Simulation summary

* Pd5Ag4 (space group I4/mmm, tetragonal): HISS density of states within about 0.4 eV of the Fermi energy 0.331 states/eV per atom
* SiP (space group R-3m): GW (G0W0 from PBEsol) calculated E_g 1.04 eV [lab value: SiP (Cmc21): band gap 1.71 eV]
* NaGeSb (space group P63mc, hexagonal): DFT-r2SCAN mean atomic volume 27.9 A^3/atom
* In2SnF4 (space group I4/mmm, tetragonal): rVV10 lowest q = 0 optical phonon frequency ν_opt (minus sign if imaginary) 43.73 cm-1
* Cd3Te2Se (space group Cmc21, orthorhombic): PET-MAD-S 1.6 (machine-learned potential) mean atomic volume 33.0 A^3/atom
* Co2HfSi2 (space group I4/mmm, tetragonal), -1% biaxial strain parallel to (110): HISS lowest q = 0 optical phonon frequency ν_opt (minus sign if imaginary) 145.8 cm-1
* ZrMo2N (space group P4/nmm, tetragonal): DFT-r2SCAN lowest q = 0 optical phonon frequency ν_opt (minus sign if imaginary) 96.69 cm-1
* AuCu (space group Pm-3m, cubic): EAM (force field) relative energy vs. the I41/amd polymorph 52.00 meV atom⁻¹
* HfSc3Ni2 (space group Fmm2): SevenNet-0 (machine-learned potential) mean atomic volume 18.9 A^3/atom
* FrNa2AsTe4 (space group I-42m, tetragonal): DFT-PBEsol (remark: doubtful: the gap is so narrow that the bands may be inverted) hole effective mass (harmonic mean over directions) 1.001 mₑ
* W4Nb3 (space group R-3m, rhombohedral): PET-OMAD-S (machine-learned potential) bulk modulus K 226 GPa
* Ta3CN2 (space group P-62m, hexagonal): HISS calculated E_g 0.00 eV